ZrSnPtS6 (P3m1) | HSE06+D3(BJ) | lowest optical phonon at the zone centre (negative if imaginary): 31.19 cm⁻¹
ordered NaSn0.5Ge0.5Cl3 (No. 146), cell parameters taken from Na2SnGeBr6 | HSE (remark: doubtful: a control may not isolate what it is meant to, or may not be quite as described) | calculated smallest direct gap: 5.184 eV
Mg-Y-Fe compound Mg2YFe2 (No. 139) | SevenNet-0 (machine-learned potential) | energy of formation: 0.25 eV per atom
sodium metazirconate (No. 15) | r²SCAN | energy of formation: -2.72 eV per atom [lab value: formation enthalpy -1686 kJ/mol (powder, 298.15 K, hydrofluoric-acid solution calorimetry)]
rhombohedral LN (No. 161), at p = 12 GPa | r²SCAN | volume: 9.7 Å³ per atom [lab value: LiNbO3 (R3c) at ambient pressure: volume 10.62 Å³/atom (300 K, diffraction)]
niobium selenide (Nb2Se) (No. 129) | HSE06+D3(BJ) (remark: without LO-TO splitting) | top optical phonon: 285 cm⁻¹
silver indium tin antimonide (Ag4InSn3Sb4) (No. 6) | optB88-vdW (remark: doubtful: the k-mesh, or the interpolation on it, may be too coarse) | density of states within about 0.4 eV of the Fermi level: 0.423 states/eV per atom
BaAlSiN3 (P21) | r²SCAN+rVV10 | hole mass (harmonic mean over directions): 0.955 m_e